rhombohedral Ni4AuCuSn2 (R-3m) (+1.5% (0001) biaxial strain) was studied in r2SCAN, where its DOS within ~0.2 eV of EF equals 0.489 states/eV per atom.

Within PBEsol, a sheet of MoReS2Se2 (+1% biaxial strain in its plane) is found to have a DOS within ~0.2 eV of EF of 0.552 states/eV per atom.

rock-salt tantalum monocarbide (uniaxial ε_[111] = +2%, ε⊥ = 0) was studied in rev-vdW-DF2, where its DOS within ~0.2 eV of EF equals 0.328 states/eV per atom, its average Fermi velocity equals 9.236 10⁵ m/s, its elastic strain energy equals 7.163 meV atom⁻¹ and its uniaxial normal stress (compression negative) equals 10.49 GPa.

Within PBE+D4, Li2CuAs (Fm-3m) is found to have a DOS within ~0.2 eV of EF of 0.305 states/eV per atom and an average Fermi velocity of 5.926 10⁵ m/s.

Within LDA, alpha-tantalum metal is found to have a DOS within ~0.2 eV of EF of 1.289 states/eV per atom and an average Fermi velocity of 6.310 10⁵ m/s.

tetragonal ordered Li3P0.5As0.5 (P4/mmm) was studied in PBE, where its DOS within ~0.2 eV of EF equals 0.458 states/eV per atom.

Sr2RuGeO6 (I4/m) was studied in PBE, where its DOS within ~0.2 eV of EF equals 0.410 states/eV per atom, its electron spin polarization in an energy window around EF equals -98.13 % and its maximum local spin moment equals 1.043 μ_B.

A nanosheet of ordered NbSeS0.5Te0.5 (in the Mo2Se2STe lattice) was studied in rSCAN, where its DOS within ~0.2 eV of EF equals 0.782 states/eV per atom.

monoclinic ordered Ta0.75Nb0.25C (C2/m) (uniaxial strain ε = +1% along [001]) was studied in PBEsol, where its DOS within ~0.2 eV of EF equals 0.332 states/eV per atom.

Within LDA, orthorhombic Ru2AsSe (Pmm2) (in the Ru2AsS lattice) is found to have a DOS within ~0.2 eV of EF of 0.504 states/eV per atom and an average Fermi velocity of 3.823 10⁵ m/s.

Fe2P-type Pt2Ge (P-62m) (uniaxial strain ε = +1.5% along [1-100]) was studied in optB86b-vdW, where its DOS within ~0.2 eV of EF equals 0.222 states/eV per atom.

Within r²SCAN+rVV10, orthorhombic TiTaGe2Si2 (F222) (uniaxial strain ε = -0.75% along [100]) is found to have a DOS within ~0.2 eV of EF of 0.268 states/eV per atom.

trigonal RuCo (P3m1) (-1% (0001) biaxial strain) was studied in r2SCAN, where its DOS within ~0.2 eV of EF equals 0.982 states/eV per atom, its electron spin polarization in an energy window around EF equals -9.70 % and its maximum local spin moment equals 1.908 μ_B.

rhombohedral InGaNSb (R3m) was studied in revTPSS, where its DOS within ~0.2 eV of EF equals 0.214 states/eV per atom.

Within LDA, a nanosheet of TaSnS4 (in the TaSnSe4 lattice) is found to have a DOS within ~0.2 eV of EF of 0.411 states/eV per atom.

Within PBEsol, tetragonal AgGaSeTe (P4mm) (remark: doubtful) is found to have a DOS within ~0.2 eV of EF of 0.542 states/eV per atom.

Within PBE, cubic iron (Fm-3m) (remark: doubtful) is found to have a DOS within ~0.2 eV of EF of 1.608 states/eV per atom, an average Fermi velocity of 3.771 10⁵ m/s, a VRH shear modulus G of 175.3 GPa, a Young's modulus E in the Hill approximation of 436.3 GPa, a c11 of 425.5 GPa and a c12 of 214.0 GPa. As measured, Fe (bcc, Im-3m) has a shear modulus of 81.6 GPa and a Young's modulus of 200 GPa (298 K).

Within LDA, orthorhombic ordered Ti0.5Zr0.5Si2 (Amm2) (in the TiVSi4 lattice) is found to have a DOS within ~0.2 eV of EF of 0.207 states/eV per atom.

rhombohedral CoAgCu4 (R-3m) was studied in WC, where its DOS within ~0.2 eV of EF equals 0.925 states/eV per atom, its electron spin polarization in an energy window around EF equals -62.82 % and its maximum local spin moment equals 1.461 μ_B.

KLaTi2Se6 (P4/mmm) was studied in PBE, where its DOS within ~0.2 eV of EF equals 0.321 states/eV per atom.

Within r²SCAN+rVV10, PbSiSb2 (R3m) is found to have a DOS within ~0.2 eV of EF of 0.176 states/eV per atom and an average Fermi velocity of 4.275 10⁵ m/s.

trigonal MnNi2 (P-3m1) was studied in LDA, where its DOS within ~0.2 eV of EF equals 1.641 states/eV per atom, its average Fermi velocity equals 2.645 10⁵ m/s, its VRH shear modulus G equals 122.2 GPa, its Young's modulus E in the Hill approximation equals 320.3 GPa, its c11 equals 474.6 GPa and its c12 equals 218.5 GPa.

Nb3TaCN3 (Pmm2) was studied in r2SCAN, where its DOS within ~0.2 eV of EF equals 0.453 states/eV per atom.

tetragonal praseodymium cuprate (I4/mmm) was studied in SCAN, where its DOS within ~0.2 eV of EF equals 0.457 states/eV per atom, its electron spin polarization in an energy window around EF equals 83.93 % and its maximum local spin moment equals 1.753 μ_B. Experiment gives it an ordered moment of 0.4 μB (for Cu, neutron diffraction).